Computed values

| crystal | space group | system | theory | remark | mean atomic volume [Å³/atom] | experimental value |
|---|---|---|---|---|---|---|
| LuFeZn4 | F-43m | - | rMS-RPBEl | - | 15 | - |
| hexagonal SrSnO₃ (strontium stannate) | No. 186 | at 15 GPa | SevenNet-0 (machine-learned potential) | - | 14 | SrSnO3 (Pnma) at ambient pressure: volume 13.13 Å³/atom (diffraction) |
| TaNbNi4 | P-3m1 | - | DFT-r2SCAN | - | 13 | - |
| Pt2Ag | I4/mmm | - | DFT-PBEsol | doubtful: it relaxed to a cell whose proportions differ from the given one's by over 8% | 15 | - |
| monoclinic Mg₂ZrHfN₄ | No. 10 | - | PET-OMat-S (machine-learned potential) | - | 11 | - |
| tetragonal V₅Pd | No. 123 | - | DFT-PBEsol | - | 13 | - |
| cubic Na₂O (disodium oxide) | No. 227 | +2% biaxial strain in the (111) plane | DFT-r2SCAN | - | 42 | unstrained Na2O (Fm-3m): volume 14.25 Å³/atom (diffraction) |
| AuInSTe | R3m | - | DFT-r2SCAN | - | 29 | - |
| tetragonal MnB (manganese monoboride) | No. 141 | - | optPBE-vdW | - | 8 | MnB (Pnma): volume 8.59 Å³/atom (300 K, diffraction) |
| tetragonal CrCo₄ | No. 87 | - | DFT-PBEsol | doubtful | 10 | - |
| monoclinic Ti₂W₂CoPt₃Si₈ | No. 12 | at 8 GPa | DFT-PBEsol | - | 14 | - |
| CaO6Br2 | C2/c | - | r2SCAN+rVV10 | - | 15 | - |